DFT results

At the r2SCAN level, Pb substituting for W (site 2 of 2) in monoclinic WO3 (P21/c) (1 in 8) shows a computed largest spacing between adjacent energy levels near the Fermi level of 1.697 eV and a computed occupied-unoccupied gap of 0.000 eV. As measured, undoped WO3 (monoclinic, P21/c) has a band gap of 2.8 eV.
According to r2SCAN, yttrium replacing strontium in orthorhombic perovskite HfO3Sr (Pnma) (1 in 8) has a computed largest spacing between adjacent energy levels near the Fermi level of 4.876 eV and a computed occupied-unoccupied gap of 0.000 eV. In the lab, HfO3Sr (Pnma) shows a band gap of 6.1 eV (film, spectroscopic ellipsometry).
According to HSE06+D3(BJ), trigonal ordered Ga0.5Al0.5Te0.375Se0.625 (P3m1) has a computed largest spacing between adjacent energy levels near the Fermi level of 1.339 eV and a computed occupied-unoccupied gap of 1.339 eV.
At the HSE06 level, Cu2HgSnS4 (I-42m) shows a computed largest spacing between adjacent energy levels near the Fermi level of 0.799 eV and a computed occupied-unoccupied gap of 0.799 eV. Experimentally, Cu2HgSnS4 (I-42m) has an optical gap of 0.9 eV (at an unstated temperature).
According to r2SCAN, a neutral oxygen vacancy in trigonal Bi2CaO6 (P-31m) (27-atom cell) has a computed largest spacing between adjacent energy levels near the Fermi level of 1.258 eV and a computed occupied-unoccupied gap of 1.258 eV.
According to r²SCAN-L, orthorhombic Na2PtS2 (Cmc21) has a computed largest spacing between adjacent energy levels near the Fermi level of 1.285 eV and a computed occupied-unoccupied gap of 1.285 eV.
According to HISS, Cd3AsI3 (Pm) has a computed largest spacing between adjacent energy levels near the Fermi level of 2.113 eV and a computed occupied-unoccupied gap of 2.113 eV.
According to r²SCAN+SOC, a neutral phosphorus-on-indium antisite defect (next to 4 As) in orthorhombic As5Ga5In2P2 (Imm2) (28-atom cell) has a computed largest spacing between adjacent energy levels near the Fermi level of 0.402 eV and a computed occupied-unoccupied gap of 0.402 eV.
According to OFR2, chlorine replacing bromine (site 1 of 2) in rhombohedral Br6CsIn2Y (R3) (1 in 18) has a computed largest spacing between adjacent energy levels near the Fermi level of 2.916 eV and a computed occupied-unoccupied gap of 2.916 eV.
According to HSE06, chlorine replacing sulfur (site 3 of 4) in triclinic AgAsRb2S4 (P-1) (1 in 16) has a computed largest spacing between adjacent energy levels near the Fermi level of 1.298 eV, a computed occupied-unoccupied gap of 1.298 eV, a net magnetic moment of the simulation cell (spin only) of 1 Bohr magnetons and a maximum local spin moment of 0.196 Bohr magnetons.
According to r2SCAN, a neutral germanium-on-silicon antisite defect (site 1 of 5) in monoclinic Ge7Si5 (Pm) (24-atom cell) has a computed largest spacing between adjacent energy levels near the Fermi level of 0.709 eV and a computed occupied-unoccupied gap of 0.709 eV.
According to PBEsol, sodium replacing titanium in ilmenite-type O3TiZn (1 in 8) has a computed largest spacing between adjacent energy levels near the Fermi level of 2.731 eV and a computed occupied-unoccupied gap of 0.000 eV. Experiment gives undoped O3TiZn (R-3) a band gap of 3.06 eV.
At the WC level, lutetium replacing lanthanum in monoclinic LaO4V (P21/c) (1 in 4) shows a computed largest spacing between adjacent energy levels near the Fermi level of 3.401 eV and a computed occupied-unoccupied gap of 3.401 eV. Measurements on undoped LaO4V (monoclinic monazite, P21/c) find a band gap of 3.5 eV (powder).
At the HSE06 level, lutetium replacing yttrium in monoclinic ordered YSc2.5In0.5N4 (C2/m) (1 in 6) shows a computed largest spacing between adjacent energy levels near the Fermi level of 1.359 eV and a computed occupied-unoccupied gap of 1.359 eV.
At the r²SCAN+D3(BJ) level, a neutral selenium vacancy (site 2 of 5) in trigonal ordered In0.875Ga0.125Te0.375Se0.625 (P3m1) (48-atom cell) shows a computed largest spacing between adjacent energy levels near the Fermi level of 0.420 eV and a computed occupied-unoccupied gap of 0.420 eV.
According to r2SCAN, HgO (P3221) has a computed largest spacing between adjacent energy levels near the Fermi level of 1.579 eV and a computed occupied-unoccupied gap of 1.579 eV. Measurements on HgO (Pnma) find a band gap of 2.21 eV (300 K).
According to r2SCAN, oxygen replacing carbon (site 1 of 5) in trigonal CSi (P3m1) (1 in 35) has a computed largest spacing between adjacent energy levels near the Fermi level of 1.763 eV. Experimentally, undoped CSi (4H, P63mc) has a band gap of 3.27 eV (indirect, exciton gap).
At the HISS+SOC level, indium replacing aluminum (site 1 of 3) in tetragonal ordered Ga0.25Al0.75Sb (I-42m) (1 in 12) shows a computed largest spacing between adjacent energy levels near the Fermi level of 1.392 eV and a computed occupied-unoccupied gap of 1.392 eV.
According to HSE06+D3(BJ), lutetium replacing hafnium in monoclinic HfSe3 (P21/m) (1 in 8) has a computed largest spacing between adjacent energy levels near the Fermi level of 0.645 eV and a computed occupied-unoccupied gap of 0.000 eV. In experiments on undoped HfSe3 (ZrSe3 type, P21/m), the optical gap is 1.02 eV (diffuse reflectance spectroscopy).
According to r2SCAN, S substituting for As (site 2 of 5) in Ga2Al4As5Sb (Cm) (1 in 15) has a computed largest spacing between adjacent energy levels near the Fermi level of 1.304 eV and a computed occupied-unoccupied gap of 0.000 eV.
According to B1WC, tetragonal Li4NpO5 (I4/m) (remark: doubtful) has a computed largest spacing between adjacent energy levels near the Fermi level of 3.375 eV.
According to HSE06, a neutral gallium interstitial in monoclinic As2GaLiO7 (C2) (33-atom cell) has a computed largest spacing between adjacent energy levels near the Fermi level of 2.771 eV and a computed occupied-unoccupied gap of 0.000 eV.
At the HSE06 level, a neutral cadmium vacancy (site 3 of 3) in rhombohedral CdSe (R3m) (24-atom cell) shows a computed largest spacing between adjacent energy levels near the Fermi level of 1.172 eV, a computed occupied-unoccupied gap of 0.000 eV, a net magnetic moment of the simulation cell (spin only) of 1.999 Bohr magnetons and a maximum local spin moment of 0.304 Bohr magnetons. Measurements on undoped CdSe (hexagonal (α)) find a band gap of 1.7 eV (direct).
According to HSE06, monoclinic C2Ca-III has a computed largest spacing between adjacent energy levels near the Fermi level of 3.587 eV and a computed occupied-unoccupied gap of 3.587 eV.